Q: What does vdW-DF3-opt2 give for Pd5BiSe2 (I4/mmm)?
A: The E_f is -0.2 eV/atom.

Q: What does r²SCAN give for a (102)-oriented surface of LaCuS2 (lanthanum copper sulfide) (P21/c)?
A: The surface formation energy is 0.5 J/m².

Q: What does Boltzmann equation in r2SCAN+rVV10 give for Sn2TeS2 (Ama2) (remark: without scattering by electrons; metallic, and in good metals electrons carry most of the heat; the lattice part leaves out scattering by electrons, so may be too high)?
A: The κL,max/κL,min at 300 K (r2SCAN, BTE) is 1.79, the lowest principal lattice thermal conductivity at 300 K from the phonon Boltzmann equation with r2SCAN force constants is 0.48 W/m-K and the Tr(κL)/3 at 300 K from DFT (r2SCAN) and the Boltzmann transport equation is 0.62 W/m-K.

Q: What does Boltzmann transport at a constant relaxation time (r2SCAN's bands fitted to HSE06's, with spin-orbit coupling) give for MoTe2 (R3m) (temperature: 900, bands: hse06, doping: 21)?
A: The CRTA Seebeck coefficient α at an n-type doping level of 10²¹ cm⁻³ and 900 K is -129 μV/K, the electron conductivity effective mass at n = 10²¹ cm⁻³ and 900 K is 0.63 m_0, the electron complexity factor at 900 K and n = 10²¹ cm⁻³ is 4.2, the n-type PF_max (900 K, τ = 10 fs) is 74.6 μW/(cm K²), the (S²σ)_max for electron doping along the highest-PF axis (CRTA, τ = 10 fs, T = 900 K) is 94.5 μW/(cm K²) and the n-type PF_best/PF_worst at 900 K and the optimal doping for the best axis is 1.5.

Q: What does r²SCAN give for the (010) surface of SrRhCd2 (Cmcm)?
A: The surface formation energy is 0.7 J/m².

Task: estimate the r2SCAN+rVV10 result for InSbS (C2/m).
Answer: E_f -0.4 eV/atom

Task: estimate the Boltzmann equation in r2SCAN+U, with Mg's mass set to 300 result for MgFeGaO4 (magnesium iron gallium oxide) (P4122) (temperature: 300, mass of: Mg, mass: 300.0) (remark: without scattering by spins).
Answer: average lattice thermal conductivity at 300 K (BTE, r2SCAN+U) with the atomic mass of one element changed 14.50 W/m-K, largest principal value of the r2SCAN+U BTE lattice thermal conductivity tensor at 300 K after mass substitution on one element 15.56 W/m-K, lowest directional κL at 300 K (r2SCAN+U, phonon BTE, one element's mass altered) 13.97 W/m-K, κL,max/κL,min at 300 K with the mass of one element modified (r²SCAN+U, BTE) 1.11, r2SCAN+U BTE mean phonon thermal conductivity κph at 300 K with no isotope disorder and the mass of one element substituted 15.32 W/m-K and κ_lat(300 K) along the a axis from the BTE with r2SCAN+U force constants and mass substitution on one element 13.97 W/m-K

Task: estimate the isotropic Eliashberg theory in r2SCAN result for CaRuB (calcium ruthenium boride) (P4/nmm).
Answer: superconducting transition temperature from isotropic Eliashberg theory 0.2 K

Q: What does r²SCAN give for a (010)-oriented surface of NaGd4S5 (sodium gadolinium sulfide) (Immm)?
A: The surface formation energy is 0.6 J/m².

Task: estimate the Boltzmann equation in r2SCAN+rVV10 result for ScTe2 (scandium telluride) (Immm).
Answer: wave-like tunneling fraction of the lattice thermal conductivity at 300 K from the Boltzmann transport equation with r2SCAN 4.62 % and r2SCAN+vdW average phonon linewidth-to-frequency ratio at 300 K 3.0 %

Q: What does r2SCAN+rVV10 give for NaCu4Sb2 (sodium copper antimonide) (R-3m)?
A: The D_calc is 6.69 g/cm3, the ΔE vs. competing phases is 15 meV atom⁻¹, the cohesive energy is 3.43 eV/atom and the total DOS at the Fermi energy is 0.24 per eV per atom.

Q: What does r²SCAN give for a (010)-oriented surface of Cs2Na2IrO4 (cesium sodium iridium oxide) (C2/m)?
A: The surface formation energy is 0.5 J/m².

Task: estimate the r²SCAN result for the Mn-Pd compound Mn3Pd7 (C2/m).
Answer: E_f -0.4 eV/atom

Task: estimate the r²SCAN result for a (01-12)-oriented surface of MnCo3Si4 (manganese cobalt silicide) (R3).
Answer: surface formation energy 1.9 J/m²

Q: What does perturbation theory (r2SCAN) give for chalcopyrite NaPN2?
A: The ε∞ used in AMSET is 3.8.

Q: What does r2SCAN+U give for SrFeTeO6 (C2) (remark: the magnetic order is undecided)?
A: The magnetic moment per atom is 0.4 μB per atom.

Task: estimate the PBEsol result for Ba4Mg (I4/mmm).
Answer: E_f 0.0 eV/atom

Q: What does HSE06 give for MgSc2Te4 (C2/m)?
A: The E_f is -1.3 eV/atom.

Q: What does PBEsol give for the (210) surface of B20 RuGe (P213)?
A: The surface formation energy is 1.9 J/m².

Q: What does PBEsol, with the gap widened to HSE06's give for TlSbO3 (R-3)?
A: The optical dielectric constant ε∞ with the gap opened to match HSE06 is 4.1 and the static relative permittivity εr with the bandgap opened to match HSE06 is 10.8.

Q: What does HSE06 give for SnSiO3 (P2/c)?
A: The computed minimum vertical gap between the valence and conduction bands is 3.39 eV.

Q: What does PBEsol give for Y5Al2O2 (yttrium aluminum oxide) (Imma)?
A: The bulk modulus is 75 GPa.

Q: What does r²SCAN give for InB3O6 (Ibam)?
A: The bulk modulus is 162 GPa.

Q: What does HSE06 give for anatase (titania)?
A: The computed bandgap energy is 3.6 eV.
In the lab, it shows a band gap of 3.14 eV (anatase, powder, single-beam photoacoustic spectroscopy).